DFT results

antifluorite Li<sub>2</sub>Se, uniaxial strain ∥ [111]: -2% | DFT-PBE | elastic strain energy 1.639 meV/atom | uniaxial stress (+ tensile, − compressive) -1.352 GPa
InGaN2 in P3m1, +2.4% biaxial strain in the (0001) plane, other dimensions held | HSE06@PBE | calculated band gap 1.18 eV; vs experimental value: In0.5Ga0.5N (alloy, wurtzite, P63mc): band gap = 1.75 eV (film, 295 K, optical absorption)
Ge, P = 6 GPa | DFT-PBE | mean atomic volume 22.1 A^3/atom; vs experimental value: Ge (Fd-3m) at ambient pressure: volume = 22.63 Å³/atom (298 K, diffraction)
cubic AlP, uniaxial ε_[001] = +2%, ε<sub>⊥</sub> = 0 | GW (G₀W₀@LDA) | calculated lowest direct bandgap 3.763 eV; vs experimental value: unstrained AlP (F-43m): smallest direct gap = 3.6 eV (298 K, at zone centre)
low quartz (SiO<sub>2</sub>), under biaxial strain of +0.5% in the (0001) plane | WC | mean atomic volume 12.4 A^3/atom; vs experimental value: unstrained SiO2 (P3221): volume = 12.54 Å³/atom (diffraction)
GaAlBP3 in P3m1 | PBE+D3 | orientationally averaged effective hole mass (harmonic average) 0.269 m0
TiSi<sub>3</sub>C<sub>4</sub> in P-4m2, under biaxial strain of -1% in the (001) plane | DFT-PBEsol | a-axis length 3.094 Å | c 9.048 Å | mass per unit volume 3.453 g cm⁻³ | mean nearest-neighbour distance 1.898 Å | minimum distance from Si to its nearest neighbors 1.879 Å | maximum distance from Si to its first-shell neighbors 1.898 Å
Rh<sub>2</sub>SrP<sub>2</sub> in I4/mmm | PET-OMAD-S (machine-learned potential) (remark: without LO-TO splitting) | ω<sub>max</sub>(Γ) 364 cm^-1